Calculated properties

1. La3LuSc2O9 (P3m1), -3% biaxial strain in the (0001) plane, other dimensions held: r2SCAN meta-GGA computed bandgap energy 3.25 eV
2. Mn2IrIn (F-43m, #216), on the lattice of Mn2CoIn: MS-PBEl DOS within ~0.2 eV of EF 0.562 states/eV per atom, mean carrier speed at the Fermi energy 4.328 10⁵ m/s, spin polarisation of the electronic states near the Fermi level -11.00 %, max. atomic spin moment ms 3.544 μ_B
3. CdSnO3 (R-3, #148), on the lattice of MgSnO3: PET-MAD-S 1.6 (machine-learned potential) bulk modulus K 250 GPa [experiment: unstrained CdSnO3 (phase not stated): bulk modulus 185 GPa]
4. BaPd2Sb2 (I4/mmm, #139), +2.4% uniaxial strain along [100]: DFT-LDA computed bandgap energy 0.00 eV
5. DyGaH4F2 (I4/mmm, #139): B3PW91 max. atomic spin moment ms 4.910 μ_B
6. Ge4RuP4 (P1, #1), -2.25% uniaxial strain along [100], other dimensions held: HSE06 hybrid DFT (remark: doubtful: the k-points may have missed a band edge, or a crossing of bands) computed bandgap energy 1.88 eV
7. NbMoCo4 (F-43m, #216): r2SCAN meta-GGA cell volume per atom 12.1 Å3/atom
8. PbGe2Br6 (C2/m, #12): vdW-DF-cx (remark: doubtful: the cells may differ in a second way, such as a distortion that only some of them made, so their differences needn't come from the stated change) directionally averaged hole effective mass (harmonic mean) 4.553 m_0
9. C4H4N8 (P21/c): HSE06+D3(BJ) computed bandgap energy 3.35 eV
10. Ta2WN3 (P3), -4.5% biaxial strain in the (0001) plane: PET-OMAD-S (machine-learned potential) cell volume per atom 10.3 Å3/atom
11. IrCu (Pm-3m): MS-B86bl DOS within ~0.2 eV of EF 1.383 states/eV per atom, mean carrier speed at the Fermi energy 3.514 10⁵ m/s, spin polarisation of the electronic states near the Fermi level -1.43 %, max. atomic spin moment ms 0.487 μ_B
12. Y4Zn2Al (R-3m, #166): AM05 DOS within ~0.2 eV of EF 1.159 states/eV per atom
13. B4N2PAs (Cm, #8), on the lattice of B4N2PSb: r2SCAN meta-GGA DOS within ~0.2 eV of EF 0.186 states/eV per atom
14. Y2ScCu9 (R-3m, #166): DFT (PBEsol) ΔEf -0.16 eV atom⁻¹
15. SnSi5N8 (Pm): DFT (PBEsol) directionally averaged hole effective mass (harmonic mean) 1.257 m_0, median optical excitation energy 8.799 eV
16. C6H17PN2O5 (P-1, #2): HSE06+D3 computed lowest direct bandgap 6.500 eV
17. Cu2HgGeTe4 (Fmm2): DFT (PBEsol) cell volume per atom 28.0 Å3/atom
18. Cd2Hg3ZnS6 (Cm), at 4 GPa: DFT (PBEsol) cell volume per atom 22.8 Å3/atom
19. CsVN2 (Fd-3m): PET-MAD-S 1.6 (machine-learned potential) polycrystalline longitudinal elastic wave velocity vl 5.958 km s⁻¹, S-wave velocity of the polycrystalline material 3.185 km s⁻¹, Debye characteristic temperature from elastic data 404.2 K
20. L10 RhMn (P4/mmm, #123): DFT (PBEsol) magnetic moment per atom 0.00 μ_B/atom
21. Ba2FeTaO6 (P4/mmm), -0.8% biaxial strain in the (001) plane: GAM (remark: not the ground state) computed bandgap energy 0.00 eV
22. MgAg2ZrSe4 (I-4, #82), +2.4% biaxial strain in the (001) plane: HSE06 hybrid DFT length of lattice vector a 6.243 angstrom, unit cell dimension c 11.50 angstrom, density 4.796 g/cm3, average distance from each atom to its closest neighbor 2.590 angstrom, shortest Zr–X distance (X in the first shell) 2.543 angstrom, longest Zr–X distance (X = first-shell neighbor) 2.543 angstrom
23. MoAu2 (P6/mmm, #191): DFT (PBEsol) ΔEf 0.29 eV atom⁻¹
24. NdPd2Sn2 (I4/mmm, #139): mBEEF magnetic moment per atom 0.72 μ_B/atom
25. Ta2O5 (Cmmm, #65), started as P2/m: DFT (PBEsol) total (electronic + ionic) dielectric constant 112.7 [experiment: Ta2O5 (phase not stated): static permittivity 26 (approximate)]
26. NiPt3 (P4/nmm, #129): PBEsol+DMFT largest long-lived d-shell local moment in the paramagnetic state 0.358 μ_B, max. d-shell μ_inst 1.042 μ_B, quasiparticle mass enhancement 1.369
27. YGaS3 (Pnma, #62): DFT (PBEsol) (remark: doubtful) conduction-band effective mass 0.61 m_0
28. SnSi2 (Pmna, #53), +3% uniaxial strain along [010]: r2SCAN meta-GGA length of lattice vector a 4.007 angstrom, lattice constant b 12.92 angstrom, unit cell dimension c 5.653 angstrom, density 3.967 g/cm3, average distance from each atom to its closest neighbor 2.460 angstrom, shortest Sn–X distance (X in the first shell) 2.618 angstrom
29. CuHSe (Ama2, #40): HSE06 hybrid DFT computed bandgap energy 1.61 eV
30. Ti3Pd2PtGe2Si (Amm2, #38): SCAN R at 589 nm 44.29 %, refractive index at a wavelength of 589 nm 3.387, extinction coefficient κ (λ = 589 nm) 2.252, refractive index at a wavelength of 193 nm 1.675, extinction coefficient κ (λ = 193 nm) 2.084
31. NiGe (P63/mmc, #194): SCAN+rVV10 cell volume per atom 13.4 Å3/atom [experiment: NiGe (Pnma): volume 13.40 Å³/atom (diffraction)]
32. BaCa2Sn (Cmcm, #63), +0.8% biaxial strain in the (001) plane: HSE06 hybrid DFT cell volume per atom 41.0 Å3/atom